Formula	Space group	Case	Theory	Remark	Cell volume per atom [A^3/atom]	experiment
BaNiO₃ (barium nickelate)	#186	-	r2SCAN	doubtful	13	volume 13.20 Å³/atom (diffraction)
CrNNb	#129	uniaxial [001] strain of +2%	MACE-MPA-0 (machine-learned potential)	-	11	unstrained CrNNb (P4/nmm): volume 11.36 Å³/atom (diffraction)